PdAuAg2Sn6 (space group P2) / optB86b-vdW / density of states within about 0.2 eV of the Fermi level: 0.404 states/eV per atom
sodium metathioantimonite (space group C2/m, No. 12), (001) plane strained biaxially by +3% / DFT-PBEsol / volume: 23.3 Å³ per atom [observed: unstrained NaSbS2 (P-1): volume 23.95 Å³/atom (diffraction)]
FeAg2Al3Ga3 (space group P-62m, No. 189) / MS-B86bl / density of states within about 0.2 eV of the Fermi level: 0.569 states/eV per atom
CrFe2Ru (space group P4mm, No. 99) / BEEF-vdW (remark: not the ground state; doubtful: it includes the strain energy of another functional's geometry) / energy relative to the I4/mmm structure: -33.07 meV/atom
Co7Ge (space group Fm-3m, No. 225) / PET-OMat-S (machine-learned potential) / shear modulus (Hill average): 78.62 GPa / Young's modulus (Hill average): 198.7 GPa / elastic constant C11: 200.1 GPa / elastic constant C12: 110.0 GPa / elastic constant C44: 114.1 GPa / Poisson's ratio (Hill average): 0.264
MgRu2CoC (space group P4/mmm, No. 123) / hybrid DFT (HSE06) / elastic constant C33: 420.2 GPa / elastic constant C44: 127.6 GPa / Poisson's ratio (Hill average): 0.248 / longitudinal speed of sound in a polycrystal: 7.310 km/s / transverse speed of sound in a polycrystal: 4.231 km/s / elastic Debye temperature: 611.3 K
AlCoNiCu (space group Pmmm, No. 47) / DFT (r2SCAN) / energy of formation: -0.23 eV per atom
SrCaPd2CuGe3 (space group P1, No. 1), -1% strain applied along the [001] axis / hybrid DFT (HSE06) / volume: 20.5 Å³ per atom
MgHg3S4 (space group R3m) / evGW0@r2SCAN / calculated smallest direct gap: 0.787 eV
Cd2Mn2SSe3 (space group P1, No. 1), under uniaxial strain of +2.4% in the [001] direction, other dimensions fixed / DFT (r2SCAN) / mean distance to the nearest neighbour: 2.544 Å / shortest distance from S to its first shell of neighbours: 2.476 Å / longest distance from S to its first shell of neighbours: 2.577 Å
Ti3S5Se (space group R3, No. 146) / r2SCAN+rVV10 / volume: 19.8 Å³ per atom
CaSnTeO6 (space group P312, No. 149), +3% strain applied along the [1-100] axis / HSE06+BSE / binding energy of the lowest direct exciton: 1.022 eV / refractive index at 589 nm with excitons: 1.927
Au2PBi (space group I-42d, No. 122) / DFT-PBEsol / volume: 23.4 Å³ per atom
Ba5Sn (space group P4/mmm, No. 123) / optPBE-vdW / energy of formation: -0.22 eV per atom
Mn6Fe3Co2Ni (space group Cm) / HSEsol / calculated band gap: 0.00 eV
Ti4InN2S (space group P-6m2, No. 187) / hybrid DFT (HSE06) / elastic constant C33: 316.4 GPa / elastic constant C44: 120.5 GPa / Poisson's ratio (Hill average): 0.221 / longitudinal speed of sound in a polycrystal: 7.260 km/s / transverse speed of sound in a polycrystal: 4.347 km/s / elastic Debye temperature: 608.1 K
In (space group Im-3m) / optB88-vdW / volume: 28.3 Å³ per atom [observed: In (I4/mmm): volume 26.14 Å³/atom (diffraction)]
AgCuBi2O2Se2 (space group P-4m2, No. 115) / DFT-PBEsol (remark: without LO-TO splitting) / top optical phonon: 407 cm⁻¹
Pt7Pd (space group Fm-3m, No. 225), at p = 12 GPa / optB86b-vdW / volume: 14.7 Å³ per atom
Ti7In4 (space group R-3m, No. 166), +1% strain applied along the [0001] axis / MACE-MPA-0 (machine-learned potential) / energy relative to the unstrained cell: 0.924 meV/atom / uniaxial stress, positive in tension: 1.531 GPa
manganese perrhenate (space group P-3m1, No. 164), (0001) plane strained biaxially by +1.5% / hybrid DFT (HSE06) (remark: not the ground state) / net moment: 0.45 μB per atom
VTaGe (space group I4/mmm, No. 139) / hybrid DFT (HSE06) (remark: without LO-TO splitting) / top optical phonon: 279 cm⁻¹
In2Sn (space group Fm-3m, No. 225), using the In2Ge cell parameters / PET-OMat-S (machine-learned potential) (remark: without LO-TO splitting) / top optical phonon: 142 cm⁻¹
Au3VTe4 (space group P-42m, No. 111) / PBEsol+DMFT / largest lasting moment of a d shell in the paramagnet: 0.429 μB / largest instantaneous moment of a d shell: 1.990 μB / mass enhancement of the quasiparticles: 1.262